DFT results

Rh, (111)-oriented film, approximately 11 Å thick, with Ir on the outermost Rh sites by PBEsol => electron work function 5.64 eV
orthorhombic PtSi [Pnma], (010) surface, 3.6 Å film by PBE => electron work function 5.06 eV [experiment: PtSi (Pnma): work function = 4.97 eV]
W2MoSi6 [Immm], (001) surface, 9.7 Å film by PBE => electron work function 4.89 eV
(10-10) hcp Sc surface [P6_3/mmc, no. 194], 14.4 Å thick film by PBE => electron work function 3.53 eV [experiment: Sc (P63/mmc): work function = 3.5 eV]
(100) RuCuAl4 surface [I422, no. 97], 11.9 Å thick film by r²SCAN+rVV10 => electron work function 4.32 eV
lautite (CuAsS) [Pnma], (001) surface, 10.9 Å film by r2SCAN => electron work function 5.01 eV
(10-10) SbTe surface [P-3m1, no. 164], 8.7 Å thick film by PW91 => electron work function 3.91 eV
CoAl6, (100)-oriented film, ~9 Å slab cut parallel to {310} of the cubic parent structure, with Cu occupying the outermost Al sites by r²SCAN+rVV10 => electron work function 4.57 eV
(11-20) NiFe surface [P-6m2, no. 187], 4.9 Å thick film by r2SCAN => electron work function 4.23 eV
MnZnPd2 [Pmmm], (110) surface, 4.5 Å film by PBE => electron work function 4.46 eV
BiSbTe3, neutral antimony monovacancy in a sheet, cell size N_atoms = 20 by LDA (remark: doubtful: the cell, or its vacuum, may be too small for this result) => electron work function 5.27 eV
MgCuAl2, (001)-oriented film, approximately 11 Å thick, with In on the outermost Al sites by LDA => electron work function 4.43 eV
Al2O3, (0001)-oriented film, approximately 9 Å thick, with V on the outermost Al sites by PBEsol => electron work function 3.35 eV
(010) FeTi2S2Se2 surface [C2/m, no. 12], 8.4 Å thick film by r2SCAN (remark: doubtful) => electron work function 4.78 eV
MoGeSi [I4mm], (110) surface, 11.5 Å film by PBE => electron work function 4.16 eV
Al2SeS, neutral aluminum monovacancy (next to 1 Al and 3 Se) in a sheet, cell size N_atoms = 36 by PBEsol (remark: doubtful) => electron work function 5.71 eV
HfZrSe6 [Pm, no. 6], two-dimensional (2D) nanosheet, 2 ML by PBE => electron work function 5.36 eV
RuNiSi2 [P4/mmm], (110) surface, 4.1 Å film by PBEsol => electron work function 5.04 eV
TiSnSSe3, two-dimensional (2D) nanosheet by r2SCAN => electron work function 6.00 eV
Ga, (0001)-oriented film, around 12 Å in thickness by r²SCAN+D4 => electron work function 4.59 eV
MnNi3, (111)-oriented film, approximately 8 Å thick, with Pd on the outermost Ni sites by WC => electron work function 5.16 eV
(100) VNbS4 surface [Cmmm, no. 65], 12.3 Å thick film by PBE => electron work function 5.01 eV
(001) rock-salt VC surface, 18.5 Å thick film by LDA => electron work function 4.78 eV [experiment: VC (Fm-3m): work function = 3.85 eV (298 K)]
BaMg2N2, (110)-oriented film, ~11 Å thick, indexed on the ordered crystal's axes, outermost Ba replaced by Sr by PBE+D3(BJ) (remark: doubtful) => electron work function 2.95 eV